With AM05, we obtain for orthorhombic CaCl2 (Pnnm) a theoretical E_g (direct) of 5.475 eV. As measured, it has a band gap of 10.5 eV (single crystal, XPS and quantum yield).
With GW (G0W0@PBEsol), we obtain for RbAuSe (Cmcm) (+2.4% biaxial strain in the (100) plane) a theoretical E_g (direct) of 3.146 eV.
With HSE06@PBE, we obtain for PbBr2 (P42/mnm) (+1% biaxial strain in the (001) plane, other dimensions held) a theoretical E_g (direct) of 3.340 eV. When unstrained PbBr2 (Pnma) is measured, the optical gap is 3.97 eV (8 K, polarized reflectance).
Calculations on hexagonal CuNa2LiSe2 (P-6m2) ((0001) biaxial strain, ε = -0.5%) with PBEsol0 yield a theoretical E_g (direct) of 2.157 eV.
Calculations on orthorhombic Cd4Se2STe (Pmm2) with PBEsol yield a theoretical E_g (direct) of 0.298 eV.
Calculations on rock-salt PbTe (Fm-3m) with GW (G0W0@PBE) yield a theoretical E_g (direct) of 0.956 eV. In experiments on it, the smallest direct gap is 0.32 eV (rocksalt, 300 K).
With HSE06, we obtain for FeAs2 (Pnnm) a theoretical E_g (direct) of 1.416 eV.
Calculations on In2GaAlP4 (Cm) (on the lattice of In2GaAlAs4) with PBE yield a theoretical E_g (direct) of 0.403 eV.
Calculations on orthorhombic NbBiSr2O6 (Pmm2) (with the lattice vectors of Ba2BiNbO6) with PBE0@PBE yield a theoretical E_g (direct) of 3.946 eV.
Calculations on MgGeN2 (R3m) with LDA yield a theoretical E_g (direct) of 0.398 eV. Experimentally, MgGeN2 (Pna21) has a band gap of 4.28 eV (film, optical transmittance).
Calculations on tetragonal Cu2BaPBr (I4mm) ((001) biaxial strain, ε = +1%) with PBE yield a theoretical E_g (direct) of 0.809 eV.
Calculations on tetragonal In3Ru (P42/mnm) (+3% axial strain along [110] at fixed cross-section) with HSE06@PBE yield a theoretical E_g (direct) of 0.925 eV.
With r2SCAN, we obtain for tetragonal AlIn5As6 (P-4m2) a theoretical E_g (direct) of 0.450 eV.
Calculations on wurtzite Si0.5Ge0.5 (P63mc) with PBE yield a theoretical E_g (direct) of 0.366 eV.
With GW (G0W0@PBE), we obtain for zinc-blende GeC ((001) biaxial strain, ε = +3%) a theoretical E_g (direct) of 3.746 eV.
With revPBE+D3(BJ), we obtain for beta-tridymite SiO2 (shear strain of +3% between the [1-100] and [11-20] directions) a theoretical E_g (direct) of 6.287 eV. In experiments on unstrained SiO2 (P42/mnm), the optical gap is 8.75 eV (single crystal, 290 K, optical absorption threshold).